Comparing methods with experiment: volume

### monocarboaluminate (Ca4Al2(CO3)(OH)12·5H2O)
| source | value | notes |
|---|---|---|
| measured | 8.84 Å³/atom | diffraction |
| r2SCAN+rVV10 | 8.45 Å³/atom | calculated |

### C5H8BrIN2OS (P-1)
| source | value | notes |
|---|---|---|
| measured | 13.41 Å³/atom | 294 K, diffraction |
| HSE06+D3(BJ) | 12.89 Å³/atom | calculated |
| rVV10 | 12.9 Å³/atom | calculated |
| SevenNet-l3i5+D3(BJ) (machine-learned potential) | 12.86 Å³/atom | calculated |
| r2SCAN+D3(BJ) | 12.96 Å³/atom | calculated |
| r2SCAN+rVV10 | 12.79 Å³/atom | calculated |

### GdAu2Si2 (I4/mmm)
| source | value | notes |
|---|---|---|
| measured | 18.30 Å³/atom | diffraction |
| PBE | 18.91 Å³/atom | calculated |
| PBEsol | 18.15 Å³/atom | calculated |
| r2SCAN | 18.54 Å³/atom | calculated |
| PET-OMat-S (machine-learned potential) | 18.97 Å³/atom | calculated |

### NaC6O2Br4 (P21/c)
| source | value | notes |
|---|---|---|
| measured | 17.77 Å³/atom | 100 K, diffraction |
| r2SCAN+rVV10 | 17.48 Å³/atom | calculated |

### hexagonal elpasolite Cs2NaAlF6 (R-3m)
| source | value | notes |
|---|---|---|
| measured | 16.42 Å³/atom | diffraction |
| measured | 16.46 Å³/atom | diffraction |
| r2SCAN+rVV10 | 15.94 Å³/atom | calculated |
| r2SCAN | 16.33 Å³/atom | calculated |

### Pt(NH3)4Cl2·4NH3 (P21/c)
| source | value | notes |
|---|---|---|
| measured | 9.59 Å³/atom | 123 K, diffraction |
| r2SCAN+rVV10 | 9.19 Å³/atom | calculated |

### NdRuSi (P4/nmm)
| source | value | notes |
|---|---|---|
| measured | 19.98 Å³/atom | diffraction |
| PBE | 20.74 Å³/atom | calculated |
| r2SCAN | 20.61 Å³/atom | calculated |
| r2SCAN+rVV10 | 20.33 Å³/atom | calculated |

### Ba2P2Se6 (P21/c)
| source | value | notes |
|---|---|---|
| measured | 28.68 Å³/atom | diffraction |
| PBE | 30.17 Å³/atom | calculated |
| MACE-MPA-0 (machine-learned potential) | 30.57 Å³/atom | calculated |
| r2SCAN | 29.62 Å³/atom | calculated |
| PBEsol | 27.8 Å³/atom | calculated |
| PET-OMat-S (machine-learned potential) | 30.39 Å³/atom | calculated |
| MACE-MPA-0+D3(BJ) (machine-learned potential) | 28.68 Å³/atom | calculated |
| r2SCAN+rVV10 | 28.64 Å³/atom | calculated |

### NaAg2 (Fd-3m)
| source | value | notes |
|---|---|---|
| measured | 20.72 Å³/atom | diffraction |
| PBEsol | 20.14 Å³/atom | calculated |
| PET-OMAD-S (machine-learned potential) | 20.16 Å³/atom | calculated |
| r2SCAN | 20.68 Å³/atom | calculated |
| MACE-MPA-0 (machine-learned potential) | 22.01 Å³/atom | calculated |
| revTPSS | 20.31 Å³/atom | calculated |
| PBE | 21.48 Å³/atom | calculated |
| revPBE+D3(BJ) | 19.86 Å³/atom | calculated |
| LDA | 19.15 Å³/atom | calculated |

### Pb2(IO3)(PO4) (P21/c)
| source | value | notes |
|---|---|---|
| measured | 15.01 Å³/atom | 293 K, diffraction |
| r2SCAN | 15.09 Å³/atom | calculated |

### CoNb2(P2O7)3 (P21/c)
| source | value | notes |
|---|---|---|
| measured | 13.07 Å³/atom | diffraction |
| r2SCAN+U | 13.29 Å³/atom | calculated |

### C5H6N4O (P21/c)
| source | value | notes |
|---|---|---|
| measured | 9.53 Å³/atom | 120 K, diffraction |
| measured | 9.28 Å³/atom | 100 K, diffraction |
| r2SCAN+rVV10 | 8.77 Å³/atom | calculated |